How well do first-principles methods describe C3H2Cl3N3 (P21/c)?

Volume. Calculations give 14.56 Å³/atom with r2SCAN+rVV10. Measurements give 15.32 Å³/atom (173 K, diffraction).